Computed values

Compound	Symmetry	Case	Method	Remark	Magnetic moment [μB per atom]	expt.
Mn3PdB2	Fmm2	-	r²SCAN+rVV10	-	1.58	-
VRb2Cl3F	Immm	+0.8% uniaxial strain along [001]	DFT-PBEsol	not the ground state	0.43	-
Ni4MnEr	F-43m	-	DFT-PBEsol	-	1.39	-
Fe4NbSc	F-43m	-	vdW-DF-cx	-	0.91	Sc0.5Nb0.5Fe2 (alloy, P63/mmc): saturation moment per atom 0.1433 μB (4 K, magnetometry)
L12 CrNi3	Pm-3m	-	AM05+SOC	-	0.54	-
AuCoFe3Ti	R3m	-	TM	doubtful	1.23	-
Co4PtNi	P6/mmm	-	DFT-r2SCAN	-	1.52	-
PtMn3P	P-4m2	-	PBEsol+SOC	-	0.00	-